Computed values

Y2O3 (R-3c) | MS2 | mean atomic volume 14 Å3/atom; vs measured: Y2O3 (Ia-3): volume = 14.91 Å³/atom (diffraction)
Co3Ni2Si10 (C2/m) | DFT-PBEsol | mean atomic volume 13 Å3/atom